Simulation summary

Task: estimate the DFT-HSE06 result for molybdenum platinum silicide (MoPtSi) (space group Cmmm).
Answer: calculated band gap 0.00 eV

As measured, unstrained CaSnO3 (R-3) has a band gap of 4.4 eV (powder, optical absorption).
Q: What does TPSSh give for CaSnO3 (space group R-3) (-3% biaxial strain in the (0001) plane)?
A: The calculated band gap is 4.63 eV.

Task: estimate the r²SCAN50 result for B₃LiS₅ (space group P1).
Answer: calculated band gap 5.96 eV

Q: What does DFT-r2SCAN give for SeTe₂Zn₃ (space group C222) (ε_biax = -0.75% in the (001) plane)?
A: The calculated band gap is 0.87 eV.

Q: What does HISS give for Sc5PdGe4 (space group P4/mmm)?
A: The calculated band gap is 0.00 eV.

Q: What does HSE12s give for intermetallic Ni₃Ag₂Cu₂ (space group C2/m) (remark: doubtful: the cell isn't fully relaxed)?
A: The calculated band gap is 0.00 eV.

Task: estimate the DFT-HSE06 result for intermetallic Fe₄Pt₆CoNi (space group P4/mmm) (at p = 8 GPa).
Answer: calculated band gap 0.00 eV

Task: estimate the DFT-HSE06 result for molybdenum tin telluride (MoSnTe₄) (space group Cmc2₁) (lattice parameters set to ZrSnTe₄ values).
Answer: calculated band gap 0.00 eV

Task: estimate the WC result for Eu2ZnH6 (space group P-3m1).
Answer: calculated band gap 0.00 eV

Q: What does HSE03 give for MgLaYAl (space group P4/nmm)?
A: The calculated band gap is 0.00 eV.

Q: What does DFT-r2SCAN give for strontium calcium titanium oxide (SrCaTiO₄) (space group Cmcm)?
A: The calculated band gap is 2.41 eV.

Q: What does DFT-HSE06 give for mercury magnesium sulfide (HgMg₃S₄) (space group R3m)?
A: The calculated band gap is 2.27 eV.

In experiments on unstrained TiSe2 (P-3m1), the band gap is 0.07 eV.
Task: estimate the r²SCAN+rVV10 result for 1T-titanium diselenide (uniaxially strained by +1.5% along [112̄0]).
Answer: calculated band gap 0.00 eV

Task: estimate the DFT-HSE06 result for hafnium zirconium molybdenum oxide (HfZrMo₄O₁₆) (space group C2) (ε_biax = +0.5% in the (001) plane).
Answer: calculated band gap 4.32 eV

Q: What does HSE03 give for tantalum platinum sulfide (TaPtS₄) (space group P2/m) (at p = 0.5 GPa)?
A: The calculated band gap is 0.00 eV.

Measurements on ZnV2O6 (C2) find an optical gap of 2.09 eV (from a Tauc plot for an indirect gap, at an unstated temperature, by diffuse reflectance, on a powder).
Q: What does DFT-HSE06 give for ZnV2O6 (space group C2) (remark: doubtful: the cell's symmetry or starting geometry may have kept it from a lower structure)?
A: The calculated band gap is 4.09 eV.